Computed values

Calculations on PdGeS3 (space group Pmma) with HSE06+D3 yield a volume of 20.4 Å³ per atom. Calculations on LiBaP (space group #187) with DFT-r2SCAN yield a volume of 25.4 Å³ per atom. With r2SCAN+rVV10, we obtain for RhSbSe (space group #198) a volume of 19.9 Å³ per atom. Calculations on TiGeTe (space group #129) with DFT-r2SCAN yield a volume of 21.7 Å³ per atom. Calculations on γ-PdCl₂ with HSE06+D3 yield a volume of 21.5 Å³ per atom. In the lab, PdCl2 (Pnnm) shows a volume of 23.33 Å³/atom (diffraction). Calculations on ScZr₂Zn (space group #123) with DFT-r2SCAN yield a volume of 20.6 Å³ per atom. Calculations on LiScZrRu (space group F-43m) with DFT-PBE yield a volume of 17.6 Å³ per atom. With r2SCAN+rVV10, we obtain for BaO (space group P63/mmc) a volume of 24.6 Å³ per atom. Calculations on BaTc₂As₂ (space group #139) with DFT-r2SCAN yield a volume of 22.0 Å³ per atom. Calculations on KCd(CO₃)F (space group #188) with DFT-r2SCAN yield a volume of 14.5 Å³ per atom. As measured, it has a volume of 14.43 Å³/atom (293 K, diffraction). With DFT-r2SCAN, we obtain for CaCdH (space group #63) a volume of 20.5 Å³ per atom. Calculations on ordered Hf₀.₅Ti₀.₅Cl₂ (space group #1) with r2SCAN+D4 yield a volume of 22.4 Å³ per atom. With r2SCAN+D4, we obtain for ScCO₃(OH) (space group #12) a volume of 12.3 Å³ per atom. With DFT-r2SCAN, we obtain for LiAl₃CO₃ (space group #36) a volume of 10.7 Å³ per atom. With DFT-PBEsol, we obtain for Tl₄BS₃Br (space group #8) a volume of 26.9 Å³ per atom. Calculations on Th₂CoIrSi₂ (space group #8) with DFT-r2SCAN yield a volume of 20.1 Å³ per atom. With DFT-r2SCAN, we obtain for TiRe2 (space group I4/mmm) a volume of 14.9 Å³ per atom. With r2SCAN+rVV10, we obtain for ordered RaBa₀.₅Ca₀.₅Bi (space group #71) a volume of 44.1 Å³ per atom. Calculations on ZrF3 (space group P63/mcm) with rev-vdW-DF2 yield a volume of 15.3 Å³ per atom. With DFT-r2SCAN, we obtain for Nb₃SbS₆ (space group #8) a volume of 20.4 Å³ per atom. Calculations on Sr₂TaReO₆ (space group #225) with DFT-PBEsol yield a volume of 12.6 Å³ per atom. With DFT-PBEsol, we obtain for MgPd2Zn (space group P4/mmm) a volume of 14.4 Å³ per atom. With DFT-r2SCAN, we obtain for Tb₃Mg₅Ni₄H₁₆ (space group #146) a volume of 10.3 Å³ per atom. Calculations on MgBe2Br6 (space group Pmm2) with rev-vdW-DF2 yield a volume of 26.3 Å³ per atom.